According to PBEsol, zirconium ruthenium boride (ZrRu3B) [Pm-3m] (fixed TaRu3B cell) has a computed VBM–CBM gap of 0.00 eV.
At the LDA level, K2TeBr4I2 [I4/m] shows a computed VBM–CBM gap of 1.65 eV.
According to HSE06, LiO [P-6m2] (+4.5% shear strain between [0001] and [11-20]) has a computed VBM–CBM gap of 4.12 eV. Measurements on unstrained LiO (P63/mmc) find an optical gap of 3.0 eV (powder, 295 K, UV/Vis diffuse reflectance).
At the PBE0-1/3+SOC level, CsAuF6 (cesium hexafluoroaurate(V)) [R-3m] (under biaxial strain of +1% in the (0001) plane) shows a computed VBM–CBM gap of 6.46 eV.
At the M06-SX level, Zn2STe [R3m] shows a computed VBM–CBM gap of 1.31 eV. Experimentally, ZnS0.5Te0.5 (alloy) has a band gap of 2.36 eV.
According to r2SCAN, intermetallic ErPtBi [F-43m] (under biaxial strain of +2% in the (001) plane) has a computed VBM–CBM gap of 0.00 eV.
At the GW (G0W0@r2SCAN) level, H2InCl5 [P1] shows a computed VBM–CBM gap of 6.58 eV.
According to HSE06, cadmium zinc selenide (CdZn2Se3) [P3m1] (pressure: 1.5 GPa) has a computed VBM–CBM gap of 1.86 eV.
At the HSE06 level, magnesium lanthanum indium silicide (Mg2LaInSi) [I4mm] shows a computed VBM–CBM gap of 0.00 eV.
According to HSE06, NbO (niobium(II) oxide) [Pm-3m] (uniaxial [111] strain of -1%) has a computed VBM–CBM gap of 0.00 eV. When unstrained NbO (NaCl type, Pm-3m) is measured, the band gap is 0 eV (a metal, no gap).
At the HSE06+D3(BJ) level, Se (elemental selenium) [P3_121] shows a computed VBM–CBM gap of 1.15 eV. Experimentally, Se (P3121) has a band gap of 1.8 eV (grey (trigonal)).
At the evGW0@r2SCAN level, Mg2SiO4 (dimagnesium silicate) [P-3m1] (under biaxial strain of +0.5% in the (0001) plane) shows a computed VBM–CBM gap of 8.03 eV. Experiment gives unstrained Mg2SiO4 (forsterite, Pnma) an optical gap of 7.5 eV (single crystal, onset of absorption, possibly excitonic, band gap may be higher, optical transmission).
According to HSE06, TiSTe [P3m1] has a computed VBM–CBM gap of 0.00 eV.
According to DD-RSH-CAM, MgGeAsP [I2_12_12_1] has a computed VBM–CBM gap of 1.99 eV.
At the HSE06 level, Hf4N3O [Cmmm] shows a computed VBM–CBM gap of 0.00 eV.
At the HSE06 level, TiSn2 [I4/mcm] shows a computed VBM–CBM gap of 0.00 eV.
At the DD-RSH-CAM level, gold aluminum selenide (AuAlSe2) [Pccm] shows a computed VBM–CBM gap of 3.05 eV.
According to HSE06, GaIn4P2As3 [Imm2] has a computed VBM–CBM gap of 0.80 eV.
At the HSE06 level, In2GaAlP3Bi [Cm] shows a computed VBM–CBM gap of 0.49 eV.
According to HSE06, LaLu3N2Se2F2 [Cm] (+0.5% biaxial strain in the (010) plane) has a computed VBM–CBM gap of 2.43 eV.
At the TASK level, copper indium gallium telluride (Cu2InGaTe4) [I-4] shows a computed VBM–CBM gap of 0.95 eV. In the lab, Cu2InGaTe4 (alloy, I-42d) shows a band gap of 1.27 eV (film, optical absorption).
According to GW (G0W0@r2SCAN), silver sodium hydride (Ag2Na3H5) [C2/m] has a computed VBM–CBM gap of 2.60 eV.
At the PBEsol level, SeO2 (selenious anhydride) [Ama2] shows a computed VBM–CBM gap of 3.51 eV.
According to HSE06, antifluorite dimagnesium germanide has a computed VBM–CBM gap of 0.51 eV. In experiments on it, the band gap is 0.54 eV (polycrystal).